First-principles data

Formula, Space group, System, experiment, Method, Remark, Result
LuSb2O4Cl, "P4/mmm, no. 123", ε_biax = +2.4% in the (100) plane, -, r2SCAN meta-GGA, -, cell parameter along the c axis 8.965 Å; calculated density 6.800 g/cc; average distance from each atom to its closest neighbor 2.321 Å; shortest bond length from Sb to its first coordination sphere 2.137 Å; maximum distance from Sb to its first-shell neighbors 2.178 Å; εzz (z normal to the (100) plane) -1.742 %
Rb2Pb2S3, C2/m, -, -, r2SCAN meta-GGA, doubtful: two programs disagree under PBEsol, cell parameter along the c axis 7.734 Å
LaMnSi, "P4/nmm, no. 129", -, c = 7.388 Å, r2SCAN+D3(BJ), doubtful, cell parameter along the c axis 8.024 Å
CdB2PbO6, "R-3, no. 148", ε_biax = +2.4% in the (10-10) plane, -, r2SCAN meta-GGA, -, cell parameter along the c axis 16.47 Å; calculated density 6.247 g/cc; average distance from each atom to its closest neighbor 1.551 Å; shortest bond length from B to its first coordination sphere 1.377 Å; maximum distance from B to its first-shell neighbors 1.381 Å; εzz (z normal to the (10-10) plane) -1.948 %
Zr2Ir3Cd2, "R-3m, no. 166", -2.4% axial strain in the [1-100] direction, -, r2SCAN meta-GGA, -, cell parameter along the c axis 21.88 Å; calculated density 12.46 g/cc; average distance from each atom to its closest neighbor 2.716 Å; shortest bond length from Ir to its first coordination sphere 2.657 Å; maximum distance from Ir to its first-shell neighbors 3.113 Å; average lateral strain 0.852 %
AuBS2, P21, -, -, DFT (PBEsol), doubtful, cell parameter along the c axis 6.900 Å; mean distance d_avg of the 5 nearest atoms from the Au site 2.429 Å
K2PbSe2O8, R-3m, -0.8% biaxial strain in the (11-20) plane, "unstrained K2PbSe2O8 (R-3m): a = 5.706, c = 21.134 Å (298 K, powder X-ray diffraction)", r2SCAN meta-GGA, -, cell parameter along the c axis 20.98 Å; calculated density 4.828 g/cc; average distance from each atom to its closest neighbor 1.869 Å; shortest bond length from O to its first coordination sphere 1.636 Å; maximum distance from O to its first-shell neighbors 1.653 Å; εzz (z normal to the (11-20) plane) 0.683 %
YScInN3, "P3m1, no. 156", ε_biax = -1.5% in the (10-10) plane, -, r2SCAN meta-GGA, -, cell parameter along the c axis 7.899 Å; calculated density 6.363 g/cc; average distance from each atom to its closest neighbor 2.295 Å; shortest bond length from In to its first coordination sphere 2.307 Å; maximum distance from In to its first-shell neighbors 2.389 Å; εzz (z normal to the (10-10) plane) 0.936 %
cinnabar-type CdTe, -, ε_biax = -1.2% in the (10-10) plane, unstrained CdTe (F-43m): density 5.86 g/cm³ (300 K), DFT (PBEsol), -, cell parameter along the c axis 10.14 Å; calculated density 6.651 g/cc; average distance from each atom to its closest neighbor 2.818 Å; shortest bond length from Cd to its first coordination sphere 2.814 Å; maximum distance from Cd to its first-shell neighbors 2.832 Å; εzz (z normal to the (10-10) plane) 1.293 %
KScGeBr3Cl3, "P1, no. 1", -, -, r2SCAN meta-GGA, doubtful: two programs disagree under PBEsol, cell parameter along the c axis 6.922 Å
ZnS, P3m1, -1% biaxial strain in the (10-10) plane, "unstrained ZnS (wurtzite 2H, P63mc): density 4.09 g/cm³ (X-ray density)", HSE06 hybrid DFT, -, cell parameter along the c axis 31.02 Å; calculated density 4.101 g/cc; average distance from each atom to its closest neighbor 2.337 Å; shortest bond length from Zn to its first coordination sphere 2.336 Å; maximum distance from Zn to its first-shell neighbors 2.347 Å; εzz (z normal to the (10-10) plane) 0.812 %
Bi2O2Se, "I4/mmm, no. 139", +1% axial strain in the [100] direction, "unstrained Bi2O2Se (tetragonal layered, I4/mmm): a = 3.88, c = 12.16 Å", r2SCAN meta-GGA, -, cell parameter along the c axis 12.26 Å; calculated density 9.399 g/cc; average distance from each atom to its closest neighbor 2.511 Å; shortest bond length from O to its first coordination sphere 2.314 Å; maximum distance from O to its first-shell neighbors 2.327 Å; average lateral strain -0.295 %
CSe2, Cmce, -, -, HSE06+D3, -, cell parameter along the c axis 9.485 Å; calculated density 2.844 g/cc; average distance from each atom to its closest neighbor 1.688 Å; shortest bond length from C to its first coordination sphere 1.688 Å; maximum distance from C to its first-shell neighbors 1.688 Å
CsRbSrTe2O8, "R3m, no. 160", -, -, r2SCAN meta-GGA, doubtful: two programs disagree under PBEsol, cell parameter along the c axis 22.77 Å
GaAlP2, "P-4m2, no. 115", +1.5% axial strain in the [100] direction, -, DFT (PBEsol), -, cell parameter along the c axis 5.412 Å; calculated density 3.222 g/cc; average distance from each atom to its closest neighbor 2.363 Å; shortest bond length from Al to its first coordination sphere 2.364 Å; maximum distance from Al to its first-shell neighbors 2.374 Å; average lateral strain -0.374 %
Al5P2Sb3, "R3m, no. 160", -, -, r2SCAN meta-GGA, doubtful: two programs disagree under PBEsol, cell parameter along the c axis 51.25 Å
Mn2As, P4/nmm, +2% uniaxial strain along [100], "unstrained Mn2As (P4/nmm): a = 3.769, c = 6.278 Å", r2SCAN meta-GGA, -, cell parameter along the c axis 6.503 Å; calculated density 6.484 g/cc; average distance from each atom to its closest neighbor 2.575 Å; shortest bond length from Mn to its first coordination sphere 2.564 Å; maximum distance from Mn to its first-shell neighbors 3.477 Å
MgZn4S3Se2, "R3m, no. 160", +2.4% axial strain in the [1-100] direction, -, DFT (PBEsol), -, cell parameter along the c axis 47.73 Å; calculated density 4.208 g/cc; average distance from each atom to its closest neighbor 2.371 Å; shortest bond length from Mg to its first coordination sphere 2.417 Å; maximum distance from Mg to its first-shell neighbors 2.454 Å; average lateral strain -0.714 %
chalcopyrite ZnSiSb2, -, ε_biax = +1% in the (100) plane, -, HSE06 hybrid DFT, -, cell parameter along the c axis 12.06 Å; calculated density 5.016 g/cc; average distance from each atom to its closest neighbor 2.612 Å; shortest bond length from Zn to its first coordination sphere 2.654 Å; maximum distance from Zn to its first-shell neighbors 2.656 Å; εzz (z normal to the (100) plane) -0.897 %
YNi2B2C, "I4/mmm, no. 139", ε_biax = +2.4% in the (100) plane, "unstrained YNi2B2C (body-centered tetragonal, I4/mmm): a = 3.53, c = 10.57 Å (single crystal, x-ray diffraction)", r2SCAN meta-GGA, -, cell parameter along the c axis 10.66 Å; calculated density 6.039 g/cc; average distance from each atom to its closest neighbor 1.860 Å; shortest bond length from Y to its first coordination sphere 2.489 Å; maximum distance from Y to its first-shell neighbors 2.489 Å; εzz (z normal to the (100) plane) -2.372 %
Y6WO12, "R-3, no. 148", ε_biax = +3% in the (11-20) plane, "unstrained Y6WO12 (Fm-3m): density 6000 kg/m³; unstrained Y6WO12 (R-3): a = 9.755, c = 9.313 Å (powder X-ray diffraction)", r2SCAN meta-GGA, -, cell parameter along the c axis 9.604 Å; calculated density 5.688 g/cc; average distance from each atom to its closest neighbor 2.106 Å; shortest bond length from O to its first coordination sphere 1.924 Å; maximum distance from O to its first-shell neighbors 2.336 Å; εzz (z normal to the (11-20) plane) -2.465 %
Ba3Hf2O7, "I4/mmm, no. 139", ε_biax = -1.5% in the (100) plane, -, r2SCAN meta-GGA, -, cell parameter along the c axis 21.49 Å; calculated density 7.871 g/cc; average distance from each atom to its closest neighbor 2.228 Å; shortest bond length from Ba to its first coordination sphere 2.586 Å; maximum distance from Ba to its first-shell neighbors 2.945 Å; εzz (z normal to the (100) plane) 0.816 %
rhombohedral perovskite KNbO3, -, +1.5% axial strain in the [1-100] direction, unstrained KNbO3 (perovskite type): density 4.62 g/cm³ (X-ray cell volume), r2SCAN meta-GGA, -, cell parameter along the c axis 6.977 Å; calculated density 4.566 g/cc; average distance from each atom to its closest neighbor 2.059 Å; shortest bond length from Nb to its first coordination sphere 1.856 Å; maximum distance from Nb to its first-shell neighbors 2.250 Å; average lateral strain -0.419 %
Ba2RuRhGe2, "P-4m2, no. 115", +0.5% axial strain in the [100] direction, -, DFT (PBEsol), -, cell parameter along the c axis 8.271 Å; calculated density 6.777 g/cc; average distance from each atom to its closest neighbor 2.749 Å; shortest bond length from Ru to its first coordination sphere 2.465 Å; maximum distance from Ru to its first-shell neighbors 2.472 Å; average lateral strain -0.262 %